Formula & Space group & Case & Theory & Remark & Result & experiment \\
\hline
IrGe$_{2}$ & Fm-3m & substitutional silicon impurity at the germanium site, substitution level 1/16 & BLYP & - & density of states N(E) averaged over approximately E$_{F}$ ± 0.4 eV 0.431 states/eV per atom & - \\
ZnHfN$_{2}$(110) surface & I-42d & t$_{film}$ = 5.0 Å & r²SCAN & - & E$_{surf}$ 1.81 J/m^2 & - \\
orthorhombic BaSi2 & Pnma & Tl substituting for Si (site 3 of 3), 1 in 16 & HSE06 & - & theoretical largest gap near E$_{F}$ 0.345 eV; theoretical electronic gap between occupied and empty levels 0.345 eV; net spin magnetization integrated over the cell 1 μB; largest single-site spin moment (m$_{max}$) 0.118 μB & undoped BaSi2 (Pnma): band gap 1.24 eV (diffuse reflectance) \\
MgMn$_{5}$O$_{8}$ & I-4m2 & substitutional molybdenum impurity at the manganese site (site 1 of 2), substitution level 1/10 & GGA-PBEsol & not the ground state; doubtful: the cells may be in different spin or electronic states, so their differences needn't come from the stated change & substitution energy 1.35 eV & - \\
RuCo$_{2}$Cu(100) surface & I-4m2 & t$_{film}$ = 7.0 Å & r²SCAN & - & work function φ 4.54 eV & - \\
Ir$_{2}$Co & C2/m & substitutional manganese impurity at the cobalt site, 25% Mn doping & HSE12s & - & density of states N(E) averaged over approximately E$_{F}$ ± 0.4 eV 0.504 states/eV per atom; degree of spin polarisation around E$_{F}$ 13.60 %; net spin magnetization integrated over the cell 10.98 μB; largest single-site spin moment (m$_{max}$) 4.136 μB & - \\
Ca$_{5}$LaN$_{4}$ & C2/m & - & HSEsol & - & theoretical E$_{g}$ 0.00 eV & - \\
MgIrGe(100) surface & P4/nmm & t$_{film}$ = 6.1 Å & HSE06 & doubtful: it includes the strain energy of another functional's geometry & E$_{surf}$ 1.41 J/m^2 & - \\
Ti$_{2}$PtCuAl$_{2}$(11-20) surface & P-6m2 & t$_{film}$ = 6.5 Å & MS-B86bl & doubtful: it includes the strain energy of another functional's geometry & E$_{surf}$ 1.88 J/m^2 & - \\
Pd5Ni2 & I4/mmm & (100) surface, 5.4 Å film & LDA & - & density of states N(E) averaged over approximately E$_{F}$ ± 0.2 eV 1.987 states/eV per atom; degree of spin polarisation around E$_{F}$ -39.54 %; largest single-site spin moment (m$_{max}$) 0.868 μB & - \\
pyrite CuS$_{2}$ & - & neutral copper-on-sulfur antisite defect, 24-atom supercell & GGA-PBEsol & doubtful: the average over energy may be far from the value at the Fermi level itself, and can even change the other way & density of states N(E) averaged over approximately E$_{F}$ ± 0.4 eV 0.494 states/eV per atom & - \\
BaAl2S4 & I422 & (100) surface, 3.8 Å film & HSE06 & - & ⟨d$_{NN}$⟩ 2.394 angstrom; height difference between the highest and lowest nuclei in the film 2.209 angstrom; shortest nearest-neighbor distance 2.262 angstrom & - \\
Y$_{2}$HfN$_{3}$ & I4/mmm & neutral hafnium-on-yttrium antisite defect, 30-atom supercell & r²SCAN & - & average outward breathing displacement of the defect's nearest neighbours -0.106 angstrom; largest displacement of a host atom 0.135 angstrom & - \\
MnCl$_{4}$ & P2/c & neutral chlorine monovacancy (1-fold site), Cl-rich case, periodic cell with 30 atoms & LDA & doubtful: it includes the strain energy of another functional's geometry & energy of formation 1.11 eV & - \\
Y$_{4}$HfCN$_{4}$ & I4/m & - & PET-OMat-S (machine-learned potential) & - & C$_{44}$ 125.2 GPa; maximum zone-centre phonon frequency ω$_{max}$ of the modelled cell 524.0 cm⁻¹; energy relative to the composition-weighted average of Y$_{4}$HfN$_{5}$ and Y$_{4}$HfC$_{5}$ in their I4/m forms -51.09 meV per atom; Poisson's ratio from the Hill-averaged bulk and shear moduli 0.196; polycrystalline longitudinal sound velocity 6.849 km/s; S-wave velocity of the polycrystalline material 4.212 km/s & - \\
TaNb2WCo12 & P3m1 & Hf substituting for Nb (site 1 of 2), 1 in 6 & HSE06 & - & density of states N(E) averaged over approximately E$_{F}$ ± 0.4 eV 0.439 states/eV per atom & - \\
Sn$_{2}$SiGe$_{3}$(100) surface & I-4m2 & d$_{slab}$ = 4.2 Å, hydrogen termination & HSE06 & - & theoretical minimum direct band gap 1.810 eV & - \\
CdHfF$_{6}$ & Fm-3m & - & HSE06 & - & volume 19.0 Å3/atom & - \\
Li$_{2}$AgAsS$_{4}$(100) surface & I-42m & t$_{film}$ = 5.5 Å & r²SCAN & - & E$_{surf}$ 0.46 J/m^2 & - \\
MoSTe & Pnma & substitutional phosphorus impurity at the sulfur site, substitution level 1/8 & rVV10 & doubtful: the moment doesn't fit the electron count, so bands are partly filled on this k-mesh & net spin magnetization integrated over the cell 0.549 μB; largest single-site spin moment (m$_{max}$) 0.107 μB & - \\
YInV$_{2}$O$_{8}$(100) surface & I-4m2 & t$_{film}$ = 10.5 Å & HSE06 & - & theoretical E$_{g}$ 4.20 eV & - \\
Ba$_{2}$Sn$_{3}$O$_{8}$(110) surface & C2/m & t$_{film}$ = 17.1 Å & optPBE-vdW & - & CBM depth below vacuum 3.06 eV & - \\
CaCdOS & Pmm2 & - & GGA-PBEsol & - & maximum zone-centre phonon frequency ω$_{max}$ of the modelled cell 484.4 cm⁻¹ & - \\
BaAg3Sb2 & C2/m & (100) surface, 7.9 Å film & GGA-PBEsol & - & E$_{surf}$ 0.73 J/m^2 & - \\
CoVO4 & C2/m & (100) surface, 16.6 Å film & LDA & doubtful: it includes the strain energy of another functional's geometry & E$_{surf}$ 1.34 J/m^2 & - \\
Cu$_{2}$SiSe$_{3}$ & Imm2 & neutral selenium-on-copper antisite defect, 30-atom supercell & r²SCAN & - & density of states N(E) averaged over approximately E$_{F}$ ± 0.4 eV 0.284 states/eV per atom & - \\
La$_{2}$YRh$_{4}$Sb$_{3}$ & P-4m2 & neutral oxygen interstitial defect, 30-atom supercell & SG4 & - & density of states N(E) averaged over approximately E$_{F}$ ± 0.4 eV 0.667 states/eV per atom & - \\
Sn5CdTeSe5 & Cm & - & r²SCAN & doubtful: the cells may differ in a second way, such as a distortion that only some of them made, so their differences needn't come from the stated change & energy relative to the composition-weighted average of Sn$_{5}$CdSe$_{6}$ and Sn$_{5}$CdTe$_{6}$ in their C2/m forms 1.325 meV per atom & - \\
Ge$_{6}$TeSe$_{3}$S$_{2}$ & P1 & - & PET-MAD-S 1.6 (machine-learned potential) & doubtful: it relaxed to a cell whose proportions differ from the given one's by over 8% & formation enthalpy -0.14 eV/atom & - \\
InCrO$_{3}$(001) surface & Pnma & t$_{film}$ = 7.7 Å & r²SCAN+rVV10 & not the ground state & valence band maximum below the vacuum level 5.18 eV & - \\
Ta2ZnBr5Cl & Cm & - & rev-vdW-DF2 & - & formation enthalpy -0.90 eV/atom & - \\
MgZnSi$_{2}$O$_{6}$(001) surface & C2/c & t$_{film}$ = 9.9 Å & HSE06 & - & valence band maximum below the vacuum level 7.60 eV & - \\